Calculated properties

1. half-Heusler LuPtBi: BLYP volume 26 Å³ per atom
2. Ta₄AlC₃ [P6₃/mmc]: DFT (LDA) volume 12 Å³ per atom; vs experiment: volume 12.64 Å³/atom (293 K, diffraction)